{"formula": "CsCl-type IrAl", "xc": "GGA-PBEsol", "electrical resistivity at 300 K [micro-ohm cm]": 3}
{"formula": "CaSiH", "sg": "R3̄m, #166", "xc": "r²SCAN", "electrical resistivity at 300 K [micro-ohm cm]": 87}
{"formula": "PtBe", "sg": "P4/mmm, #123", "xc": "GGA-PBEsol", "electrical resistivity at 300 K [micro-ohm cm]": 6}
{"formula": "LaNiIrAl₅", "sg": "Imm2, #44", "xc": "r²SCAN", "electrical resistivity at 300 K [micro-ohm cm]": 17}
{"formula": "ScVGeH", "sg": "I4/mmm, #139", "xc": "r²SCAN", "electrical resistivity at 300 K [micro-ohm cm]": 23}
{"formula": "Ru2GaAl2", "sg": "I4mm", "xc": "r²SCAN", "electrical resistivity at 300 K [micro-ohm cm]": 11}
{"formula": "KSr₃Cu₄", "sg": "P6̄m2, #187", "xc": "r²SCAN", "electrical resistivity at 300 K [micro-ohm cm]": 11}
{"formula": "SrNi₂Si₂", "sg": "I4/mmm, #139", "xc": "GGA-PBEsol", "electrical resistivity at 300 K [micro-ohm cm]": 22}
{"formula": "BaTlSn4", "sg": "P6/mmm", "xc": "GGA-PBEsol", "electrical resistivity at 300 K [micro-ohm cm]": 26}
{"formula": "BaCo₂Al₉", "sg": "P6/mmm, #191", "xc": "GGA-PBEsol", "electrical resistivity at 300 K [micro-ohm cm]": 16, "measured": "resistivity = 16 μΩ cm (hexagonal BaFe2Al9 type, single crystal, along c, 300 K, four-probe resistance)"}
{"formula": "NbGeSb", "sg": "P4/nmm, #129", "xc": "r²SCAN", "electrical resistivity at 300 K [micro-ohm cm]": 38}
{"formula": "ScMg₂NbC", "sg": "P3m1, #156", "xc": "GGA-PBEsol", "electrical resistivity at 300 K [micro-ohm cm]": 23}